Calculated properties

We ran RPBE on AgAu<sub>5</sub>AlSn [R3m, rhombohedral] and found that its calculated E<sub>g</sub> is 0.00 eV.

When FeCo<sub>2</sub>Ni<sub>3</sub> [C2/m, monoclinic] is calculated with WC, the magnetic moment is 1.31 μ_B/atom.

When Mg<sub>2</sub>ZnO<sub>3</sub> [Immm, orthorhombic] (+4.5% biaxial strain in the (001) plane, other dimensions held) is calculated with rigid-ion Morse (force field), the E<sub>strain</sub> is 43.53 meV atom⁻¹ and the mean biaxial stress (tension positive) is 14.81 GPa.

When rocksalt ZnS [Fm-3m, cubic] is calculated with PBEsol, the theoretical density is 5.113 g/cm³, the mean nearest-neighbour distance is 2.510 Å, the lattice parameter a is 5.021 Å and the shortest Zn–X distance (X any atom) is 2.510 Å. Experimentally, ZnS (wurtzite, P63mc) has a density of 4.09 g/cm³ (natural mineral).

We ran PBEsol+D3 on Sb<sub>3</sub>As<sub>5</sub>O<sub>12</sub> [P1, triclinic] (remark: doubtful: it includes the strain energy of another functional's geometry) and found that its heat of formation is -1.25 eV per atom.

When ZnCdFe4O8 [F-43m] is calculated with PBEsol (remark: not the ground state), the volume per atom is 11.0 Å3/atom.

We ran PET-MAD-S 1.6 (machine-learned potential) on TeMoO<sub>6</sub> [Cmcm, orthorhombic] and found that its isotropic shear modulus μ (Hill approximation) is 128.2 GPa and its aggregate Young's modulus Y (VRH) is 319.0 GPa.

We ran GFN1-xTB (tight binding) on ordered GaP<sub>0.5</sub>As<sub>0.5</sub> [P3m1, trigonal] (+4.5% shear strain between [11-20] and [1-100]) (remark: without LO-TO splitting) and found that its highest-frequency Γ mode without LO–TO splitting is 301 1/cm.

When HfO<sub>2</sub> [P4<sub>2</sub>/nmc, tetragonal] (at 6 GPa) is calculated with GW (G0W0@PBE), the calculated E<sub>g</sub> is 6.31 eV. Measurements on HfO2 (phase not stated) find a band gap of 5.6 eV (approximate, gate dielectric).

We ran PBEsol on α-Sc and found that its near-Fermi-level density of states (DOS, window half-width ≈ 0.2 eV) is 1.921 states/eV per atom and its average v<sub>F</sub> is 2.437 10⁵ m/s.

When baddeleyite-type TaNO is calculated with LDA, the calculated smallest direct gap is 2.044 eV. As measured, TaNO (P21/c) has a smallest direct gap of 2.67 eV (powder, optical).

We ran SCAN on TiSiC<sub>2</sub> [P6<sub>3</sub>mc, hexagonal] (-1.6% biaxial strain in the (11-20) plane) and found that its hole eff. mass (directional harmonic avg.) is 1.446 mₑ, its E<sub>strain</sub> is 7.745 meV atom⁻¹ and its mean biaxial stress (tension positive) is -6.682 GPa.

We ran r2SCAN+rVV10 on Sc3InAlN5 [Cm] (remark: doubtful: it includes the strain energy of another functional's geometry) and found that its heat of formation is -1.60 eV per atom.

We ran r2SCAN+rVV10 on Th<sub>2</sub>AlAu<sub>3</sub> [P-6m2, hexagonal] and found that its calculated E<sub>g</sub> is 0.00 eV.

When ScLuIn<sub>2</sub>O<sub>6</sub> [I-42m, tetragonal] is calculated with PBEsol, the average electron effective mass is 0.35 mₑ.

When Mg2MnV2O8 [C2/c] is calculated with r2SCAN, the magnetic moment is 0.39 μ_B/atom.

We ran PBEsol on WO3 [P4/nmm] (remark: without LO-TO splitting) and found that its highest-frequency Γ mode without LO–TO splitting is 1035 1/cm.

We ran HSE06@PBE on InGaO<sub>3</sub> [R32, rhombohedral] and found that its calculated E<sub>g</sub> is 2.90 eV. As measured, InGaO3 (β-Ga2O3 type, C2/m) has a band gap of 3.3 eV (approximate).

When WMoCo<sub>5</sub>Ir [Amm2, orthorhombic] is calculated with r2SCAN, the near-Fermi-level density of states (DOS, window half-width ≈ 0.2 eV) is 0.526 states/eV per atom, the spin polarization around the Fermi energy is 12.16 % and the largest local spin magnetic moment μ<sub>spin</sub> is 1.135 μB.

We ran rev-vdW-DF2 on CoSbO<sub>3</sub> [P4mm, tetragonal] (+1.6% biaxial strain in the (001) plane) and found that its volume per atom is 12.8 Å3/atom.

We ran optB88-vdW on AgCrSeTe [R3m, rhombohedral] (+3% biaxial strain in the (0001) plane, other dimensions held) and found that its near-Fermi-level density of states (DOS, window half-width ≈ 0.2 eV) is 0.496 states/eV per atom, its average v<sub>F</sub> is 3.144 10⁵ m/s, its spin polarization around the Fermi energy is 99.59 %, its largest local spin magnetic moment μ<sub>spin</sub> is 3.224 μB, its E<sub>strain</sub> is 16.11 meV atom⁻¹ and its mean biaxial stress (tension positive) is 2.926 GPa.

We ran MACE-MPA-0 (machine-learned potential) on Hf2NbTi2C5 [R3m] (-1.5% biaxial strain in the (0001) plane) and found that its E<sub>strain</sub> is 8.880 meV atom⁻¹ and its mean biaxial stress (tension positive) is -8.480 GPa.

When BiSbSeTe<sub>2</sub> [R3m, rhombohedral] is calculated with PET-MAD-S 1.6+D3(BJ) (machine-learned potential) (remark: without LO-TO splitting), the highest-frequency Γ mode without LO–TO splitting is 175 1/cm.

We ran r2SCAN on a nanosheet of ordered InSe<sub>0.5</sub>S<sub>0.5</sub> (+1.2% biaxial strain in its plane) and found that its mean nearest-neighbour distance is 2.602 Å, its height difference Δz between the highest and lowest atoms is 5.181 Å, its minimum first-shell distance around S is 2.560 Å and its longest S–neighbour distance in the first coordination sphere is 2.560 Å.